Simulation summary

Calculations on pyrochlore La₂Sn₂O₇ with r²SCAN yield a lattice thermal conductivity along a at 300 K by the Boltzmann equation in r2SCAN of 7.33 W/(m K), a lattice thermal conductivity along b at 300 K by the Boltzmann equation in r2SCAN of 7.33 W/(m K), a lattice thermal conductivity along c at 300 K by the Boltzmann equation in r2SCAN of 7.33 W/(m K), a free path beyond which half of the heat is carried at 300 K by the Boltzmann equation in r2SCAN of 129.5 nm, a mean lattice thermal conductivity with one isotope of each element at 300 K by the Boltzmann equation in r2SCAN of 7.37 W/(m K) and a share of the heat-carrying phonons' scattering that is by four-phonon collisions at 300 K by the Boltzmann equation in r2SCAN of 6.2 %.
With r²SCAN, we obtain for hafnon (HfSiO₄) a lattice thermal conductivity along a at 300 K by the Boltzmann equation in r2SCAN of 19.37 W/(m K), a lattice thermal conductivity along b at 300 K by the Boltzmann equation in r2SCAN of 19.37 W/(m K), a lattice thermal conductivity along c at 300 K by the Boltzmann equation in r2SCAN of 22.23 W/(m K), a free path beyond which half of the heat is carried at 300 K by the Boltzmann equation in r2SCAN of 88.6 nm, a mean lattice thermal conductivity with one isotope of each element at 300 K by the Boltzmann equation in r2SCAN of 20.46 W/(m K) and a share of the heat-carrying phonons' scattering that is by four-phonon collisions at 300 K by the Boltzmann equation in r2SCAN of 3.1 %. In the lab, HfSiO4 (I41/amd) shows a thermal conductivity of 11 W/(m K) (polycrystal, 295 K) and a thermal conductivity of 13.3 W/(m K) (polycrystal, 97.6% dense, 303 K, laser flash and hot disk).
With r²SCAN, we obtain for NaZn2InTe4 in I-42m a lattice thermal conductivity along a at 300 K by the Boltzmann equation in r2SCAN of 2.21 W/(m K), a lattice thermal conductivity along b at 300 K by the Boltzmann equation in r2SCAN of 2.21 W/(m K), a lattice thermal conductivity along c at 300 K by the Boltzmann equation in r2SCAN of 1.86 W/(m K), a free path beyond which half of the heat is carried at 300 K by the Boltzmann equation in r2SCAN of 32.6 nm, a mean lattice thermal conductivity with one isotope of each element at 300 K by the Boltzmann equation in r2SCAN of 2.11 W/(m K) and a share of the heat-carrying phonons' scattering that is by four-phonon collisions at 300 K by the Boltzmann equation in r2SCAN of 19.9 %.
Calculations on CaMg3SiN4 in I41/a with r²SCAN yield a lattice thermal conductivity along a at 300 K by the Boltzmann equation in r2SCAN of 4.94 W/(m K), a lattice thermal conductivity along b at 300 K by the Boltzmann equation in r2SCAN of 4.94 W/(m K), a lattice thermal conductivity along c at 300 K by the Boltzmann equation in r2SCAN of 4.39 W/(m K), a free path beyond which half of the heat is carried at 300 K by the Boltzmann equation in r2SCAN of 50.1 nm, a mean lattice thermal conductivity with one isotope of each element at 300 K by the Boltzmann equation in r2SCAN of 4.79 W/(m K) and a share of the heat-carrying phonons' scattering that is by four-phonon collisions at 300 K by the Boltzmann equation in r2SCAN of 5.6 %.
Calculations on BaSrZnP₂ in Cmc2₁, orthorhombic with r2SCAN+rVV10 yield a lattice thermal conductivity along a at 300 K by the Boltzmann equation in r2SCAN of 2.37 W/(m K), a lattice thermal conductivity along b at 300 K by the Boltzmann equation in r2SCAN of 1.09 W/(m K), a lattice thermal conductivity along c at 300 K by the Boltzmann equation in r2SCAN of 1.47 W/(m K), a free path beyond which half of the heat is carried at 300 K by the Boltzmann equation in r2SCAN of 20.0 nm, a mean lattice thermal conductivity with one isotope of each element at 300 K by the Boltzmann equation in r2SCAN of 1.65 W/(m K) and a share of the heat-carrying phonons' scattering that is by four-phonon collisions at 300 K by the Boltzmann equation in r2SCAN of 13.2 %.
With r²SCAN, we obtain for CuAu-I ordered InGaAs2 in P-4m2 a lattice thermal conductivity along a at 300 K by the Boltzmann equation in r2SCAN of 22.15 W/(m K), a lattice thermal conductivity along b at 300 K by the Boltzmann equation in r2SCAN of 22.15 W/(m K), a lattice thermal conductivity along c at 300 K by the Boltzmann equation in r2SCAN of 19.31 W/(m K), a free path beyond which half of the heat is carried at 300 K by the Boltzmann equation in r2SCAN of 235.5 nm, a mean lattice thermal conductivity with one isotope of each element at 300 K by the Boltzmann equation in r2SCAN of 21.31 W/(m K) and a share of the heat-carrying phonons' scattering that is by four-phonon collisions at 300 K by the Boltzmann equation in r2SCAN of 11.1 %. In experiments on In0.5Ga0.5As (alloy, F-43m), the thermal conductivity is 0.05 W/(cm K), or 5 W/(m K) (polycrystal, lattice part, minimum of the alloy series).
With r²SCAN, we obtain for perovskite YCrO₃ (remark: without scattering by spins) a lattice thermal conductivity along a at 300 K by the Boltzmann equation in r2SCAN of 9.59 W/(m K), a lattice thermal conductivity along b at 300 K by the Boltzmann equation in r2SCAN of 9.62 W/(m K), a lattice thermal conductivity along c at 300 K by the Boltzmann equation in r2SCAN of 9.77 W/(m K), a mean lattice thermal conductivity with one isotope of each element at 300 K by the Boltzmann equation in r2SCAN of 9.69 W/(m K) and a lattice thermal conductivity in its best direction at 300 K by the Boltzmann equation in r2SCAN of 9.77 W/(m K).
Calculations on Na2PdC2 in P-3m1 with r2SCAN+rVV10 yield a lattice thermal conductivity along a at 300 K by the Boltzmann equation in r2SCAN of 2.17 W/(m K), a lattice thermal conductivity along b at 300 K by the Boltzmann equation in r2SCAN of 2.17 W/(m K), a lattice thermal conductivity along c at 300 K by the Boltzmann equation in r2SCAN of 12.20 W/(m K), a free path beyond which half of the heat is carried at 300 K by the Boltzmann equation in r2SCAN of 19.0 nm, a mean lattice thermal conductivity with one isotope of each element at 300 K by the Boltzmann equation in r2SCAN of 5.57 W/(m K) and a share of the heat-carrying phonons' scattering that is by four-phonon collisions at 300 K by the Boltzmann equation in r2SCAN of 18.4 %.
Calculations on CdGaSbTe in R3m, rhombohedral with r2SCAN+rVV10 yield a lattice thermal conductivity along a at 300 K by the Boltzmann equation in r2SCAN of 7.38 W/(m K), a lattice thermal conductivity along b at 300 K by the Boltzmann equation in r2SCAN of 7.38 W/(m K), a lattice thermal conductivity along c at 300 K by the Boltzmann equation in r2SCAN of 5.85 W/(m K), a free path beyond which half of the heat is carried at 300 K by the Boltzmann equation in r2SCAN of 52.3 nm, a mean lattice thermal conductivity with one isotope of each element at 300 K by the Boltzmann equation in r2SCAN of 7.00 W/(m K) and a share of the heat-carrying phonons' scattering that is by four-phonon collisions at 300 K by the Boltzmann equation in r2SCAN of 21.3 %.
Calculations on Y₂SiTe in R3̄m, rhombohedral with r²SCAN (remark: without scattering by electrons; metallic, and in good metals electrons carry most of the heat; the lattice part leaves out scattering by electrons, so may be too high) yield a lattice thermal conductivity along a at 300 K by the Boltzmann equation in r2SCAN of 12.71 W/(m K), a lattice thermal conductivity along b at 300 K by the Boltzmann equation in r2SCAN of 12.71 W/(m K), a lattice thermal conductivity along c at 300 K by the Boltzmann equation in r2SCAN of 13.58 W/(m K), a mean lattice thermal conductivity with one isotope of each element at 300 K by the Boltzmann equation in r2SCAN of 13.76 W/(m K) and a lattice thermal conductivity in its best direction at 300 K by the Boltzmann equation in r2SCAN of 13.58 W/(m K).
With r2SCAN+rVV10, we obtain for corundum-type Mg₄Nb₂O₉ a lattice thermal conductivity along a at 300 K by the Boltzmann equation in r2SCAN of 8.05 W/(m K), a lattice thermal conductivity along b at 300 K by the Boltzmann equation in r2SCAN of 8.05 W/(m K), a lattice thermal conductivity along c at 300 K by the Boltzmann equation in r2SCAN of 8.47 W/(m K), a free path beyond which half of the heat is carried at 300 K by the Boltzmann equation in r2SCAN of 54.0 nm, a mean lattice thermal conductivity with one isotope of each element at 300 K by the Boltzmann equation in r2SCAN of 8.30 W/(m K) and a share of the heat-carrying phonons' scattering that is by four-phonon collisions at 300 K by the Boltzmann equation in r2SCAN of 4.3 %.
With r2SCAN+rVV10, we obtain for ordered Mg₀.₅Cd₀.₅S in Pmn2₁, orthorhombic a lattice thermal conductivity along a at 300 K by the Boltzmann equation in r2SCAN of 9.76 W/(m K), a lattice thermal conductivity along b at 300 K by the Boltzmann equation in r2SCAN of 6.41 W/(m K), a lattice thermal conductivity along c at 300 K by the Boltzmann equation in r2SCAN of 7.44 W/(m K), a free path beyond which half of the heat is carried at 300 K by the Boltzmann equation in r2SCAN of 127.4 nm, a mean lattice thermal conductivity with one isotope of each element at 300 K by the Boltzmann equation in r2SCAN of 8.07 W/(m K) and a share of the heat-carrying phonons' scattering that is by four-phonon collisions at 300 K by the Boltzmann equation in r2SCAN of 16.0 %.
Calculations on BaGaIO₆ in P312, trigonal with r²SCAN yield a lattice thermal conductivity along a at 300 K by the Boltzmann equation in r2SCAN of 7.04 W/(m K), a lattice thermal conductivity along b at 300 K by the Boltzmann equation in r2SCAN of 7.04 W/(m K), a lattice thermal conductivity along c at 300 K by the Boltzmann equation in r2SCAN of 4.41 W/(m K), a free path beyond which half of the heat is carried at 300 K by the Boltzmann equation in r2SCAN of 27.5 nm, a mean lattice thermal conductivity with one isotope of each element at 300 K by the Boltzmann equation in r2SCAN of 6.20 W/(m K) and a share of the heat-carrying phonons' scattering that is by four-phonon collisions at 300 K by the Boltzmann equation in r2SCAN of 5.5 %.
Calculations on Zn2Sn2SbAs3 in C2 with r2SCAN+rVV10 yield a lattice thermal conductivity along a at 300 K by the Boltzmann equation in r2SCAN of 13.39 W/(m K), a lattice thermal conductivity along b at 300 K by the Boltzmann equation in r2SCAN of 12.41 W/(m K), a lattice thermal conductivity along c at 300 K by the Boltzmann equation in r2SCAN of 13.37 W/(m K), a free path beyond which half of the heat is carried at 300 K by the Boltzmann equation in r2SCAN of 220.1 nm, a mean lattice thermal conductivity with one isotope of each element at 300 K by the Boltzmann equation in r2SCAN of 13.32 W/(m K) and a share of the heat-carrying phonons' scattering that is by four-phonon collisions in r2SCAN with dispersion forces at 300 K of 10.8 %.
With r²SCAN, we obtain for ZnTe in F-43m a lattice thermal conductivity along a at 300 K by the Boltzmann equation in r2SCAN of 18.97 W/(m K), a lattice thermal conductivity along b at 300 K by the Boltzmann equation in r2SCAN of 18.97 W/(m K), a lattice thermal conductivity along c at 300 K by the Boltzmann equation in r2SCAN of 18.97 W/(m K), a free path beyond which half of the heat is carried at 300 K by the Boltzmann equation in r2SCAN of 459.8 nm, a mean lattice thermal conductivity with one isotope of each element at 300 K by the Boltzmann equation in r2SCAN of 19.78 W/(m K) and a share of the heat-carrying phonons' scattering that is by four-phonon collisions at 300 K by the Boltzmann equation in r2SCAN of 23.3 %. Experiment gives ZnTe (F-43m) a thermal conductivity of 0.18 W/(cm K) (cubic, 300 K) and a thermal conductivity of 0.18 W/(cm K) (300 K, lattice part).
Calculations on hübnerite (MnWO₄) with r2SCAN+rVV10 (remark: without scattering by spins) yield a lattice thermal conductivity along a at 300 K by the Boltzmann equation in r2SCAN of 6.04 W/(m K), a lattice thermal conductivity along b at 300 K by the Boltzmann equation in r2SCAN of 4.40 W/(m K), a lattice thermal conductivity along c at 300 K by the Boltzmann equation in r2SCAN of 9.08 W/(m K), a mean lattice thermal conductivity with one isotope of each element at 300 K by the Boltzmann equation in r2SCAN of 6.53 W/(m K) and a lattice thermal conductivity in its best direction at 300 K by the Boltzmann equation in r2SCAN of 9.13 W/(m K).